{"compound": "silicon dioxide (SiO₂)", "space_group": "Pna2₁, no. 33", "system": "uniaxial [001] strain of -2.25%", "experiment": "unstrained SiO2 (P42/mnm): optical gap = 8.75 eV (single crystal, 290 K, optical absorption threshold)", "method": "PBE", "calculated Eg (direct) [eV]": 5.748}
{"compound": "Ga3P2Sb", "space_group": "I-4m2", "system": "-4.5% biaxial strain in the (110) plane, other dimensions held", "experiment": "Ga3P2Sb (alloy, F-43m): band gap = 1.7 eV (film, spectroscopic ellipsometry)", "method": "HSE06@PBE", "calculated Eg (direct) [eV]": 1.058}
{"compound": "greenockite (cadmium(II) sulfide)", "experiment": "band gap = 2.4 eV (295 K)", "method": "PW91", "calculated Eg (direct) [eV]": 1.128}
{"compound": "InGaO3", "space_group": "R-3", "system": "at 4 GPa", "experiment": "InGaO3 (β-Ga2O3 type, C2/m) at ambient pressure: band gap = 3.3 eV (approximate)", "method": "HSE06@PBE", "calculated Eg (direct) [eV]": 3.658}
{"compound": "orthorhombic barium bromide", "method": "r²SCAN", "calculated Eg (direct) [eV]": 4.803}
{"compound": "HZO (HfZrO₄)", "space_group": "Pmmn, no. 59", "system": "under biaxial strain of -2% in the (001) plane", "method": "PBEsol", "calculated Eg (direct) [eV]": 4.323}
{"compound": "sodium zinc orthosilicate (Na₂ZnSiO₄)", "space_group": "C222₁, no. 20", "method": "HSE06@PBE", "calculated Eg (direct) [eV]": 5.146}
{"compound": "AlBP₂", "space_group": "P3m1, no. 156", "system": "under biaxial strain of +1% in the (0001) plane", "method": "HSE06@PBE", "calculated Eg (direct) [eV]": 1.680}
{"compound": "zirconium(IV) sulfide (ZrS₂)", "space_group": "Fm3̄m, no. 225", "method": "HSE06", "calculated Eg (direct) [eV]": 0.656}
{"compound": "BaPbSn₂O₆", "space_group": "I4mm, no. 107", "system": "in the BaPbTi₂O₆ lattice", "method": "HSE06", "calculated Eg (direct) [eV]": 4.106}
{"compound": "TaNbO₅", "space_group": "Pmm2, no. 25", "method": "HSE06@PBE", "calculated Eg (direct) [eV]": 4.569}
{"compound": "MgO", "space_group": "Fm-3m", "experiment": "band gap = 8.0 eV (rock-salt, approximate value)", "method": "r²SCAN", "calculated Eg (direct) [eV]": 5.729}
{"compound": "Sb2Se3", "system": "sheet", "method": "HSE06@PBE", "remark": "doubtful: the step to a band edge, which was taken from another method's bands, may not hold here", "calculated Eg (direct) [eV]": 1.347}
{"compound": "Al6N5As", "space_group": "R32", "method": "HSE06@PBE", "calculated Eg (direct) [eV]": 1.347}
{"compound": "Mo₃WTe₈", "space_group": "Imm2, no. 44", "system": "under biaxial strain of -2% in the (010) plane", "method": "LDA", "calculated Eg (direct) [eV]": 0.897}
{"compound": "tungstic oxide (WO₃)", "space_group": "Pm3̄m, no. 221", "system": "under biaxial strain of -1% in the (001) plane", "experiment": "unstrained WO3 (P21/c): smallest direct gap = 3.5 eV (direct optical gap, photoelectrochemical)", "method": "rSCAN", "calculated Eg (direct) [eV]": 1.594}